Task: estimate the PBEsol result for cubic NiAs2.
Answer: cell volume per atom 15.5 A^3/atom
As measured, NiAs2 (Pa-3) has a volume of 16.01 Å³/atom (diffraction).

Q: What does r2SCAN+rVV10 give for hexagonal graphite (C) (+0.5% isotropic strain within the (0001) plane)?
A: The cell volume per atom is 8.8 A^3/atom.
As measured, unstrained C (P63/mmc) has a volume of 8.82 Å³/atom (diffraction).

Q: What does LDA give for YP in Fm-3m, cubic?
A: The cell volume per atom is 21.4 A^3/atom.
As measured, it has a volume of 22.69 Å³/atom (diffraction).

Task: estimate the PBEsol result for gamma''-NbNi3.
Answer: cell volume per atom 11.9 A^3/atom
As measured, it has a volume of 12.14 Å³/atom (diffraction).

Task: estimate the PET-OMAD-S (machine-learned potential) result for CaZn5 in P6/mmm, hexagonal.
Answer: cell volume per atom 16.7 A^3/atom

Task: estimate the SevenNet-0 (machine-learned potential) result for SiGeO4 in Cmmm.
Answer: cell volume per atom 8.9 A^3/atom

Q: What does PET-MAD-S 1.6 (machine-learned potential) give for TaN in P-62m, hexagonal?
A: The cell volume per atom is 11.5 A^3/atom.
Experiment gives it a volume of 11.34 Å³/atom (diffraction).

Q: What does PBEsol give for HfMg2B6 in R-3m, rhombohedral?
A: The cell volume per atom is 9.6 A^3/atom.

Q: What does PBE give for matlockite-type BaFBr in P4/nmm?
A: The cell volume per atom is 26.1 A^3/atom.
When BaFBr (P4/nmm) is measured, the volume is 25.20 Å³/atom (diffraction).

Q: What does PBE give for ordered Ta0.5Nb0.5 in Pm-3m, cubic?
A: The cell volume per atom is 18.2 A^3/atom.

Q: What does PBEsol give for OsP2 in Immm, orthorhombic?
A: The cell volume per atom is 14.9 A^3/atom.
Measurements on OsP2 (Pnnm) find a volume of 14.64 Å³/atom (diffraction).

Q: What does PBEsol give for Hf2Ge in I4/mcm, tetragonal (+2.4% isotropic strain within the (001) plane)?
A: The cell volume per atom is 19.5 A^3/atom.

Task: estimate the PBEsol result for ScYGaN3 in P3m1.
Answer: cell volume per atom 11.6 A^3/atom

Q: What does PBE give for YIr2Si2 in I4/mmm?
A: The cell volume per atom is 16.5 A^3/atom.
Experimentally, YIr2Si2 (P4/nmm) has a volume of 16.12 Å³/atom (293 K, diffraction).

Q: What does PBEsol give for hexagonal LiI?
A: The cell volume per atom is 31.8 A^3/atom.
When LiI (Fm-3m) is measured, the volume is 27.00 Å³/atom (diffraction).

Task: estimate the PET-MAD-S 1.6 (machine-learned potential) result for ordered Ge0.5Si0.5C in P-4m2, tetragonal.
Answer: cell volume per atom 11.1 A^3/atom